Simulation summary

Task: estimate the r2SCAN meta-GGA result for Al3P2As [Cm].
Answer: a 20.36 angstrom, b lattice parameter 3.922 angstrom, c-axis length 6.789 angstrom, density 2.830 g cm⁻³, mean distance to the closest neighbouring atom 2.384 angstrom and β (conventional cell) 109.4 deg

Task: estimate the mBEEF result for BiY2O2 [No. 139] (+3% axial strain in the [100] direction).
Answer: calculated band-gap energy 0.00 eV
When unstrained BiY2O2 (I4/mmm) is measured, the band gap is 0 eV (a metal, no gap).

Task: estimate the r2SCAN meta-GGA result for ScSb2Se4Br [No. 12].
Answer: atomic volume 27.6 Å^3/atom

Task: estimate the PET-MAD-S 1.6 (machine-learned potential) result for BaCaSiS4 [P21/m].
Answer: atomic volume 24.9 Å^3/atom

Task: estimate the DFT (PBEsol) result for Ga3Al3InP4Sb3 [No. 8].
Answer: shear modulus (VRH average) 36.44 GPa, VRH-averaged elastic modulus E 92.10 GPa, highest Gamma-point phonon wavenumber of the calculated cell 419.1 cm-1, excess enthalpy over a mechanical mixture of Cm InGa6P4Sb3 and Cm InAl6P4Sb3 2.080 meV/atom, Hill-averaged Poisson ratio 0.264 and HV (empirical estimate) 5.502 GPa

Q: What does WC give for Zn5S2Te3 [No. 119]?
A: The hole effective mass (harmonic mean over directions) is 0.253 m_0.

Task: estimate the DFT (PBEsol) result for NiPtAg2O4 [P2/m] (+3% uniaxial strain along [010]).
Answer: lowest zone-center optical phonon frequency (negative if imaginary) 16.25 cm-1

Q: What does r2SCAN meta-GGA give for Sn2CdPbSe4 [No. 12] (-1.5% equibiaxial strain in (010))?
A: The lowest zone-center optical phonon frequency (negative if imaginary) is 16.15 cm-1.

Task: estimate the SevenNet-l3i5 (machine-learned potential) result for Ge2STe [No. 8] (remark: doubtful: it relaxed to a cell whose proportions differ from the given one's by over 8%).
Answer: lowest zone-center optical phonon frequency (negative if imaginary) 57.77 cm-1

Task: estimate the r2SCAN meta-GGA result for tin dioxide (SnO2) [No. 12].
Answer: atomic volume 12.8 Å^3/atom
Experimentally, SnO2 (P42/mnm) has a volume of 11.92 Å³/atom (diffraction).

Q: What does MACE-MPA-0 (machine-learned potential) give for BiRbOTe [No. 160] (remark: without LO-TO splitting)?
A: The highest Γ-point phonon frequency is 249 cm-1.

Task: estimate the TM result for AlAgPtW [No. 216].
Answer: electronic DOS in a window of about ±0.2 eV centered on the Fermi energy 1.196 states/eV per atom and ⟨vF⟩ 1.900 10⁵ m/s